Hf5Ge3 (P63/mcm): theory against experiment

Band gap
- calculated, PBEsol: 0.00 eV
- calculated, AM05: 0.00 eV
- calculated, MVS: 0.00 eV
- calculated, r2SCAN: 0.00 eV
- calculated, PBE: 0.00 eV
- calculated, v2-sregTM: 0.00 eV
- calculated, r2SCAN+rVV10: 0.00 eV
- experiment: 0 eV (metallic, no gap)

Lattice constant a
- calculated, PBE: 8 Å
- calculated, PBEsol: 7.918 Å
- calculated, r2SCAN: 7.943 Å
- experiment: 7.941 Å (D8_8)
- experiment: 7.88 Å (hexagonal)
- experiment: 7.865 Å (polycrystal, powder X-ray diffraction)
- experiment: 7.9 Å (hexagonal)

Lattice constant c
- calculated, r2SCAN: 5.525 Å
- calculated, PBE: 5.569 Å
- calculated, PBEsol: 5.501 Å
- experiment: 5.543 Å (polycrystal, powder X-ray diffraction)

Resistivity at 300 K
- calculated, r2SCAN: 37 μΩ cm
- calculated, PBEsol with spin–orbit coupling: 39 μΩ cm
- experiment: 190 μΩ cm (polycrystal, 293 K, four-probe)
- experiment: 127.7 μΩ cm